Simulation summary

| Formula | Space group | Case | Method | Average volume per atom [Å3/atom] | measured |
|---|---|---|---|---|---|
| TiV5GaSb | Pmm2 | - | DFT-r2SCAN | 15.0 | - |
| CoSn2O6 | P2 | - | r2SCAN+U+rVV10 | 11.4 | - |
| AgBi2SbO6 | R3 | - | r2SCAN+rVV10 | 14.3 | - |
| Sr2MnS3 | Pmn21 | - | DFT-r2SCAN | 25.6 | - |
| BaGa2TiO6 | R-3m | - | DFT-r2SCAN | 11.6 | - |
| Ti6Cr6Ge3SiSb2 | P-6 | - | DFT-r2SCAN | 15.9 | - |
| Co2NbMoS6 | C2/m | - | r2SCAN+rVV10 | 16.3 | - |
| SrGePN3 | R-3m | - | DFT-r2SCAN | 15.4 | - |
| SrLaMo | Pbcm | - | DFT-r2SCAN | 37.4 | - |
| AgO | P21/c | - | r2SCAN+U | 13.5 | volume 13.33 Å³/atom (diffraction) |
| BiCuInSe4 | C2/m | - | r2SCAN+rVV10 | 25.3 | - |
| L12 TiZn3 | Pm-3m | - | DFT-r2SCAN | 14.6 | volume 15.20 Å³/atom (diffraction) |
| Cu5Te2F | P1 | - | r2SCAN+rVV10 | 17.1 | - |
| AgBi2GaO5 | P2_1 | - | r2SCAN+rVV10 | 14.9 | - |
| ZrMo2Ga4 | I4/mmm | no spin | DFT-r2SCAN | 16.1 | - |
| HfMo3O6 | C2/m | - | DFT-r2SCAN | 12.8 | - |
| magnesium aluminium oxide | P4_122 | no spin | DFT-HSE06 | 9.2 | MgAl2O4 (Fd-3m): volume 9.87 Å³/atom (diffraction) |
| AlOsO4 | P2_1/c | - | DFT-r2SCAN | 9.7 | - |
| MnSc2HfSe6 | R3 | - | r2SCAN+rVV10 | 23.6 | - |
| Tl5PbSi3 | Cmce | - | DFT-r2SCAN | 26.9 | - |
| SrNb2CS2 | P4/mmm | no spin | DFT-r2SCAN | 19.1 | - |
| SiP2N4S | P-1 | - | DFT-r2SCAN | 14.1 | - |
| molybdenum(III) bromide | Fddd | - | r2SCAN+U+rVV10 | 29.1 | MoBr3 (Pmmn): volume 28.70 Å³/atom (298 K, diffraction) |
| GaSnTaS5 | P1 | no spin | r2SCAN+rVV10 | 22.6 | - |